DFT results

| crystal | system | theory | calculated least direct gap [eV] | expt. |
|---|---|---|---|---|
| α-beryllium hydride | - | revTPSS | 6.19 | - |
| Nowotny–Juza lithium zinc phosphide | - | r2SCANh | 2.71 | - |
| YAH (yttrium orthoaluminate) | based on the r2SCAN crystal structure | HSE06 with spin-orbit coupling | 5.70 | - |
| half-Heusler yttrium platinum antimonide | based on the r2SCAN crystal structure | DD-r2SCANH | 0.68 | band gap 0.16 eV (high-temperature resistivity) |